DFT results

the Ir5 Rh4 (001) surface (Immm, no. 71) (film thickness 22.8 Å) was studied in HSE06, where its calculated band gap equals 0.00 eV. Within LDA, a (100) slab of Al1 Mo1 (~8 Å thick) is found to have a calculated band gap of 0.00 eV. Hf2 N6 Sc3 Zr1 (C2/m, no. 12) was studied in HSEsol, where its calculated band gap equals 0.00 eV. Within HSE06, TaNb3O8F4 (Pmm2) is found to have a calculated band gap of 3.48 eV. Within SOGGA, As1 Bi2 Se1 (R-3m, no. 166) is found to have a calculated band gap of 0.00 eV. the Hf2 S1 (11-20) surface (P-3m1, no. 164) (film thickness 8.5 Å) was studied in HSE06, where its calculated band gap equals 0.00 eV. the Ir5 Mn1 (010) surface (Cmmm, no. 65) (film thickness 11.4 Å) was studied in HSE06, where its calculated band gap equals 0.00 eV. the Br3 Ge1 In1 (10-11) surface (R-3, no. 148) (film thickness 12.2 Å) was studied in HSEsol, where its calculated band gap equals 2.33 eV. Pb1 Se4 Sn2 Zn1 (P1, no. 1) was studied in r²SCAN, where its calculated band gap equals 0.65 eV. Within HSE06, the Ir1 Nb1 (001) surface (Pmma, no. 51) (film thickness 14.5 Å) is found to have a calculated band gap of 0.00 eV. Experiment gives bulk Ir1 Nb1 (phase not stated) a band gap of 0 eV (a metal, no gap). the Ca1 Si2 Sr1 Zn2 (11-20) surface (P-3m1, no. 164) (film thickness 10.5 Å) was studied in HSE06, where its calculated band gap equals 0.29 eV. the Ga2 Ru1 Sc4 Zn1 (10-10) surface (R-3m, no. 166) (film thickness 5.3 Å) was studied in PBEsol, where its calculated band gap equals 0.00 eV. Al3 Fe2 Mn1 (P4/mmm, no. 123) was studied in rev-vdW-DF2, where its calculated band gap equals 0.00 eV. the C1 N2 Na2 (010) surface (C2/m, no. 12) (film thickness 4.9 Å) was studied in HISS, where its calculated band gap equals 4.24 eV. Within HISS+SOC, the Rh1 Ta1 (101) surface (P4/mmm, no. 123) (film thickness 13.7 Å) is found to have a calculated band gap of 0.00 eV. Measurements on bulk Rh1 Ta1 (phase not stated) find a band gap of 0 eV (a metal, no gap). Cd1 Cu2 Sn1 Te4 (Fmm2, no. 42) was studied in PBEsol, where its calculated band gap equals 0.00 eV. Within HSE06, a nanosheet of Mo1 Te2 (P-6m2, no. 187) (number of layers: 2) is found to have a calculated band gap of 1.47 eV. In the lab, Mo1 Te2 (P63/mmc) shows an optical gap of 1.1 eV (monolayer, direct). Within LDA, a nanosheet of Se2 Zr1 (P6₃mc, no. 186) (number of layers: 2) (remark: doubtful: the gap is so narrow that the bands may be crossed or inverted) is found to have a calculated band gap of 0.14 eV. When Se2 Zr1 (P-3m1) is measured, the band gap is 1.1 eV (film, doped, 1 layer, 300 K, ARPES). the Al1 As5 B2 Ga2 (11-20) surface (R3m, no. 160) (film thickness 3.7 Å) was studied in HSE06, where its calculated band gap equals 2.12 eV. the Bi1 Hf2 Sb1 Ti2 (100) surface (I4mm, no. 107) (film thickness 4.0 Å) was studied in HSE06, where its calculated band gap equals 0.00 eV. Within HSE06, the Ti5 V7 (10-10) surface (P-3m1, no. 164) (film thickness 8.6 Å) is found to have a calculated band gap of 0.00 eV. the Cd1 Mg1 Se4 Zn2 (010) surface (Cm, no. 8) (film thickness 4.1 Å) was studied in LDA, where its calculated band gap equals 2.39 eV. the Au3 Ge1 Sc4 (10-10) surface (R-3m, no. 166) (film thickness 6.8 Å) was studied in LDA, where its calculated band gap equals 0.00 eV. Within PBEsol, the Al1 Au6 Pd2 (100) surface (C2/m, no. 12) (film thickness 7.0 Å) is found to have a calculated band gap of 0.00 eV.